First-principles data

Ca-doped anatase TiO2 with 1 Ca substituting for Ti and 1 oxygen vacancy per 16 formula units, lowest-energy configuration found, zero stress, space group Pm, axes of the ideal anatase cell with a ≤ b; r²SCAN+rVV10 (remark: this method missed its lab check; functionals give different space groups; the cell is polar, so this may be a frozen ferroelectric's response); soft-mode frequency (E ∥ a): 136 cm-1; soft phonon frequency for polarization along b: 258 cm-1; soft TO mode frequency for E ∥ c: 326 cm-1; soft-mode fraction of the ionic dielectric constant along a: 0.17; relative contribution of the soft mode to the lattice dielectric constant along b: 0.40; fraction of the c-axis ionic permittivity due to the soft mode: 0.22
amorphous SiO2 bearing 1.4 free OH groups per nm², ligand transfer O* + NbF5 → O-NbF4* + F*, which hands F to a top Si atom (originally bonded to 4 O), lateral cell area of 1.45 nm²; transition-state theory on rev-vdW-DF2//r²SCAN+rVV10 (remark: not checked against measurements; a lower path may exist; one patch of a glass that a learned potential made; the site is in a strained three-membered ring; the surface is metastable, as it has a lower form); log10 r (r in s⁻¹ per free site) from the gas phase at 1 Torr, 150 °C: -5.6; log10 r (r in s⁻¹ per free site) from the gas phase at 1 Torr, 250 °C: -4.8; log10 r (r in s⁻¹ per free site) from the gas phase at 1 Torr, 350 °C: -4.2; log10 of the rate constant (s⁻¹) from the adsorbed state at 150 °C: -1.8; log10 of the rate constant (s⁻¹) from the adsorbed state at 250 °C: 0.7; log10 of the rate constant (s⁻¹) from the adsorbed state at 350 °C: 2.4
the gas-phase reaction BiH2(OMe) → BiH + MeOH; ωB97M(2)//PBE0-D3(BJ) (remark: not checked against measurements; the products need a change of spin); enthalpy of activation at 298 K (one step): 150.5 kJ mol⁻¹
cyclo[C(CHCH)CHCHCHCHCH]_ads → cyclo[C(CHCH)CCHCHCHCH]_ads + H_ads at the molybdenum (321) surface; r²SCAN+rVV10//rev-vdW-DF2 (remark: not checked against measurements); ΔE of reaction with adsorbates at infinite separation: -0.21 eV
α-Al2O3 [R-3c], W on Al's site, neutral, 3 unpaired electrons, 1e20 defects/cm³, averaged over directions; r²SCAN + T-matrix and Boltzmann transport (remark: this method missed its lab check; leaves out scattering by the defect's spin or reorientation; may not be converged in the phonon mesh); lattice thermal conductivity at 300 K with defect scattering from the mass difference only: 27.9 W/m·K; κ_lat at 300 K with the defect modeled as a pure force-constant perturbation: 34.9 W/m·K
O dangling bond (backed by one Si) near the interface of SiO2 on the polar faces of 4H-SiC, 3.3 Å into the amorphous SiO2 from interface 1, the Si face, (0001), of 4H-SiC against SiO2, total charge 0, reaction: O-H → bare O + H in a nearby bond; HSE06 + transition-state theory with a kT/h prefactor (remark: one path at one site in one model; the bonds that change differ from those named; not checked against measurements); log₁₀ of the forward reaction rate (s⁻¹) including zero-point energy at 125 °C: -20.7; log₁₀ of the forward reaction rate (s⁻¹) including zero-point energy at 400 °C: -6.7; zero-point-corrected log10 of the reverse reaction rate in s⁻¹ at 125 °C: 2.9; zero-point-corrected log10 of the reverse reaction rate in s⁻¹ at 400 °C: 7.2
gaseous Mo(C6H6)(CO)2, name: (benzene)dicarbonylmolybdenum; binary-encounter-Bethe (BEB) theory on Hartree-Fock orbitals with an ωB97M-V threshold (remark: not checked against measurements; Hartree-Fock's electronic state may differ from DFT's); total electron ionization (EI) cross-section maximum: 23.8 Å²; electron energy at which the ionization cross section peaks: 77 eV
Sc,Ta-codoped polar orthorhombic ZrO2 (Pca2₁) with 6.25% Sc and 6.25% Ta on the cation sites, stress-free cell, one SQS of composition Zr28Sc2Ta2O64, uniform +P to -P reversal, polar ↔ spacer layers; r²SCAN+rVV10 (remark: not checked against measurements; another path to the same state is lower); energy barrier to polarisation reversal, ΔE_b: 92.8 meV per formula unit
gas-phase reaction SiCpCl3 → SiCl3 + Cp; a collision-limit estimate on ωB97M(2)//PBE0-D3(BJ) (remark: not checked against measurements); common logarithm of an upper bound on the high-pressure-limit rate constant in s⁻¹ at 200 °C: -16.0; common logarithm of an upper bound on the high-pressure-limit rate constant in s⁻¹ at 300 °C: -9.7; common logarithm of an upper bound on the high-pressure-limit rate constant in s⁻¹ at 400 °C: -5.3
H_i in a-Ga-Zn-O (Ga:Zn = 1:1), mean over 6 sites with 2 Ga around the hydroxyl's O, Fermi level at the conduction band minimum, against ½H2; hybrid DFT (HSE06) (remark: a learned potential made the glass; not checked against measurements); formation energy in charge state +1: -0.13 eV
elemental silicon-I, substitutional gold neighboring interstitial fluorine, charge -1, spin 1/2, about Cs symmetry, nucleus: Si with 3 Si at 2.32 to 2.36 Å and 1 Au at 2.43 Å, with the most spin; DD-PBE0 on HSE06 geometries (remark: sensitive to the k-mesh); net unpaired spin inside the atomic Voronoi polyhedron: 0.233 electrons
Pca2_1 HfO2 (011) slab in vacuum (16 cation layers), polar c axis, bare surfaces, positive and negative faces defined by the polarization before relaxation; r²SCAN on r²SCAN+rVV10 geometries (remark: not checked against measurements); parent-crystal ΔE vs. bulk monoclinic (P21/c): 61.7 meV per cation
aqueous species ScF4(H2O)2⁻, singlet state, octahedral geometry; ωB97M-V/SMD//B3LYP-D4 with no outer waters; IAO charge on Sc: 1.43 e; ⟨q_IAO⟩ of the F ligands: -0.67 e; mean q_IAO per H₂O ligand: 0.13 e; maximum hydrogen IAO charge: 0.429 e
isolated neutral I–Cs atom pair, lowest state found, positive when the dipole vector (− to +) points toward Cs; scalar-relativistic r²SCAN; dipole at 0.8 Å internuclear separation: -0.29 D; dipole at 0.9 Å internuclear separation: 0.54 D; dipole at 1 Å internuclear separation: 0.82 D; dipole at 1.1 Å internuclear separation: 1.36 D; dipole at 1.2 Å internuclear separation: 1.60 D; dipole at 1.3 Å internuclear separation: 1.55 D
gas-phase DI channel e⁻ + WF3Cl2 → 2e⁻ + WF3Cl⁺ + Cl; B2GP-PLYP-D3(BJ)//ωB97X-D3(BJ) (remark: not checked against measurements); minimum energy thermochemically required for the reaction at 0 K: 11.92 eV
SiGe (F-43m) with B replacing 0.926% of the Si atoms (2.2×10²⁰ cm⁻³), ordered-alloy model without spin-orbit coupling, periodic arrangement of neutral dopant atoms, undoped bulk r2SCAN cell dimensions; TASK on r²SCAN geometries (remark: not checked against measurements); no. of itinerant holes per dopant atom: 1
HfF on the mixed hafnium/nitrogen-terminated HfN (100) surface; rev-vdW-DF2 (remark: the program warned about an electronic state); Bader net charge Q_ads: 0.09 e; adsorption-induced work function shift Δφ for a surface area of 1.03 nm² per adsorbate: 1.24 eV; highest harmonic wavenumber of the adsorbate: 581 cm-1
yttrium aluminum germanide (YAlGe) [Cmcm], setting with a shortest and b longest; DFT (r2SCAN); unit-cell parameter a: 4.035 Å; b lattice parameter: 10.472 Å; lattice parameter c: 5.758 Å; vs experiment: a = 4.05, b = 10.44, c = 5.765 Å (cell quoted from a 1990 structure determination, on the paper's own axes)
hexagonal La2O3 [P-3m1], interstitial O, charge 0, on the O site with 6 La at 2.73 Å; DFT (r2SCAN) (remark: such values missed their lab check); initial-state O 1s core-level shift ΔE_B with respect to the perfect crystal for the atom at 4.0 Å from the defect centre: -0.06 eV; initial-state O 1s core-level shift ΔE_B with respect to the perfect crystal for the atom at 4.7 Å from the defect centre: 0.08 eV; initial-state O 1s core-level shift ΔE_B with respect to the perfect crystal for the atom at 5.5 Å from the defect centre: 0.08 eV
adlayer of SiH3 on silicon-terminated RhSi (011) of MnP prototype (lattice constants b < a < c), simulation cell of 1.58 nm² in the surface plane; rev-vdW-DF2; φ (coverage 6.3 nm⁻²): 4.62 eV; Bader net charge per adsorbed species (mean) at 6.3/nm²: 0.08 e; φ (coverage 7.6 nm⁻²): 4.94 eV; Bader net charge per adsorbed species (mean) at 7.6/nm²: 0.10 e; φ (coverage 10.1 nm⁻²): 4.79 eV; Bader net charge per adsorbed species (mean) at 10.1/nm²: 0.15 e
gaseous Ir(iPr-amd)(CO)⁺, doublet, cation of: carbonyl(N,N'-diisopropylacetamidinato)iridium; ωB97X-D3(BJ); zero-point energy E_ZP: 6.949 eV
bixbyite diindium trioxide [Ia-3], copper incorporated on the indium sublattice, indium site of S6 point symmetry, charge q = +2, scattering from mobile carriers omitted; HSE06 (partly with r²SCAN force constants) + T-matrix and Boltzmann transport (remark: the same calculation in r2SCAN missed its lab check on dopants that give free carriers; the defect's scattering is probably a little low); lattice thermal conductivity κ_L (300 K, 1e17 defects/cm³): 12.8 W/m·K; lattice component of the thermal conductivity at 300 K with 1 × 10¹⁸ defects per cm³: 12.7 W/m·K; lattice heat conductivity for 1 × 10¹⁹ defects per cubic centimeter at 300 K: 12.6 W/m·K; κ_L at 300 K with 1 × 10²⁰ defects/cm³: 11.6 W/m·K; phonon thermal conductivity at 300 K and a defect density of 1 × 10²¹ cm⁻³: 7.86 W/m·K
non-crystalline In–Ga–Zn oxide with [In]:[Ga]:[Zn] = 5:1:3, In atom (bonded to 6 O; 3.19 Å from the defect) at an O vacancy holding one H (charge +1; as H on metal; the missing O was bonded to 2 In and 1 Zn; nearest metals In at 2.1 Å, In at 2.1 Å, Zn at 2.2 Å, In at 3.2 Å and Zn at 3.2 Å); DFT (r2SCAN) (remark: such values missed their lab check, which had only other elements; a learned potential made the glass; the sign means little, as η is near 1); ¹¹⁵In nuclear quadrupole coupling constant (C_Q): -78 MHz; asymmetry parameter η of the electric field gradient tensor: 0.95
the third intermediate in the aqueous cleavage of the Si-O bond of SiF3-OSi(OH)3 (a cluster model of SiO2) by H2PO4⁻, 3 further explicit waters, etchant at 1 mol/L, associative path; at this point: adduct; B3LYP-D4/C-PCM; r(Si–O_leaving): 1.734 Å